{"formula": "BaSrAgBi", "sg": "F4̄3m, No. 216", "xc": "HSE06", "volume [Å³ per atom]": 35.3}
{"formula": "CoIr3Sb4Te4", "sg": "R3", "case": "+1.2% biaxial strain in the (0001) plane", "xc": "r2SCAN", "remark": "without LO-TO splitting", "maximum zone-center phonon frequency (no LO-TO splitting) [cm^-1]": 228}
{"formula": "Zn₄STe₃", "sg": "P3m1, No. 156", "xc": "HLE17", "calculated E_gap [eV]": 1.30}
{"formula": "SrYO₄", "sg": "Cm, No. 8", "xc": "PBEsol", "remark": "doubtful: a missing or small moment may come from starting with too little spin, or none", "calculated E_gap [eV]": 0.00}
{"formula": "Na₂NiZnO₄", "sg": "P2/m, No. 10", "case": "-2.4% uniaxial strain along [100]", "xc": "PET-MAD-S 1.6 (machine-learned potential)", "remark": "without LO-TO splitting", "maximum zone-center phonon frequency (no LO-TO splitting) [cm^-1]": 570}
{"formula": "CdZn7S8", "sg": "P3m1", "xc": "r2SCAN", "remark": "without LO-TO splitting", "maximum zone-center phonon frequency (no LO-TO splitting) [cm^-1]": 348}
{"formula": "FePt", "sg": "P4/nmm", "xc": "MS-PBEl", "remark": "doubtful: it relaxed to a cell whose proportions differ from the given one's by over 8%", "volume [Å³ per atom]": 13.6, "lab value": "FePt (P4/mmm): volume = 13.80 Å³/atom (diffraction)"}
{"formula": "Sr4HfPbO8", "sg": "P2/m", "xc": "evGW0@PBEsol", "calculated E_gap [eV]": 3.35}
{"formula": "TaMoB2", "sg": "Amm2", "xc": "PBEsol", "volume [Å³ per atom]": 10.6}
{"formula": "LaNi2Mg", "sg": "R-3m", "case": "on the lattice of LaNi2In", "xc": "optB88-vdW", "N(E) within ~0.2 eV of EF [states/eV per atom]": 0.633, "mean carrier speed at the Fermi energy [10⁵ m/s]": 3.551}
{"formula": "La₂InGe", "sg": "P4/mmm, No. 123", "xc": "SCAN+rVV10", "remark": "doubtful", "mean carrier speed at the Fermi energy [10⁵ m/s]": 3.736}
{"formula": "SrZnInAl₂", "sg": "Imm2, No. 44", "case": "on the lattice of SrZnInGa2", "xc": "rSCAN", "N(E) within ~0.2 eV of EF [states/eV per atom]": 0.255}
{"formula": "KLaSn₂O₆", "sg": "Imm2, No. 44", "case": "on the lattice of KLaTi2O6", "xc": "evGW0@r2SCAN", "calculated smallest direct gap [eV]": 5.732}
{"formula": "FeB-type manganese monoboride", "case": "+2% biaxial strain in the (100) plane", "xc": "HSE06", "remark": "doubtful: it relaxed to a cell whose proportions differ from the given one's by over 8%", "N(E) within ~0.2 eV of EF [states/eV per atom]": 0.270, "electron spin polarization in an energy window around EF [%]": -30.40, "maximum local spin moment [μ_B]": 3.423, "E_strained − E_unstrained [meV/atom]": 9.022, "average of the two in-plane principal stresses (tension taken as positive) [GPa]": 7.422}
{"formula": "Pb₃HgTe₄", "sg": "Pm, No. 6", "xc": "PBEsol", "remark": "without LO-TO splitting", "maximum zone-center phonon frequency (no LO-TO splitting) [cm^-1]": 127}
{"formula": "NiCo₂Al₃", "sg": "P4/mmm, No. 123", "xc": "rVV10", "volume [Å³ per atom]": 11.9}
{"formula": "half-Heusler TaIrSn", "xc": "PBEsol", "calculated smallest direct gap [eV]": 1.536, "lab value": "smallest direct gap = 2.4 eV (powder, diffuse reflectance)"}
{"formula": "WMo₂STe₃Se₂", "sg": "Cm, No. 8", "xc": "BEEF-vdW", "remark": "doubtful", "CBM effective mass [mₑ]": 0.74}
{"formula": "AgCd2GaTe4", "sg": "Pmn21", "xc": "SG4", "volume [Å³ per atom]": 32.0}
{"formula": "Mg₂RuGa₃", "sg": "R3̄m, No. 166", "case": "-1% biaxial strain in the (0001) plane", "xc": "PBEsol", "N(E) within ~0.2 eV of EF [states/eV per atom]": 0.378, "E_strained − E_unstrained [meV/atom]": 1.894, "average of the two in-plane principal stresses (tension taken as positive) [GPa]": -1.886}
{"formula": "SrLaAgAl", "sg": "F4̄3m, No. 216", "xc": "AM05", "calculated E_gap [eV]": 0.00}
{"formula": "Tl₂PbI₂Cl₂", "sg": "Cm, No. 8", "xc": "SevenNet-0 (machine-learned potential)", "heat of formation [eV per atom]": -0.98}
{"formula": "ZnHgO₂", "sg": "C2/c, No. 15", "case": "-4.5% biaxial strain in the (001) plane", "xc": "CHGNet 0.3.0 (machine-learned potential)", "E_strained − E_unstrained [meV/atom]": 18.23, "average of the two in-plane principal stresses (tension taken as positive) [GPa]": -4.324}
{"formula": "Ba₄SrO₅", "sg": "I4/m, No. 87", "case": "+3.38% shear strain between [110] and [001]", "xc": "r2SCAN+D4", "static relative permittivity": 49.5}
{"formula": "Ge₂O₃", "sg": "R3̄, No. 148", "xc": "r2SCAN+rVV10", "remark": "without LO-TO splitting", "maximum zone-center phonon frequency (no LO-TO splitting) [cm^-1]": 719}
{"formula": "KGaF4", "sg": "P4/mmm", "xc": "PET-MAD-S 1.6 (machine-learned potential)", "frequency of the lowest Γ-point optical mode (negative values denote imaginary frequencies) [cm^-1]": 52.45}
{"formula": "HfZr₄TiN₆", "sg": "P4mm, No. 99", "xc": "PET-OMat-S (machine-learned potential)", "heat of formation [eV per atom]": -1.79}
{"formula": "MnP-type platinum monogermanide", "case": "-1.5% biaxial strain in the (100) plane", "xc": "PBEsol", "frequency of the lowest Γ-point optical mode (negative values denote imaginary frequencies) [cm^-1]": 50.95}
{"formula": "Hg2ZnSeTe2", "sg": "Imm2", "xc": "LDA", "volume [Å³ per atom]": 29.4}
{"formula": "Sr₂Ag₃In", "sg": "Cm, No. 8", "case": "at 1 GPa", "xc": "vdW-DF2", "volume [Å³ per atom]": 28.9}
{"formula": "InAl₃As₂Sb₂", "sg": "R3m, No. 160", "case": "at 6 GPa", "xc": "PBEsol", "volume [Å³ per atom]": 25.0}
{"formula": "Na₂CaMgAs₂", "sg": "P4̄m2, No. 115", "xc": "PBEsol", "VRH shear modulus G [GPa]": 12.94, "Hill Young's modulus EH [GPa]": 33.82, "elastic stiffness c11 [GPa]": 58.18, "elastic stiffness c12 [GPa]": 7.27, "elastic stiffness c13 [GPa]": 18.99}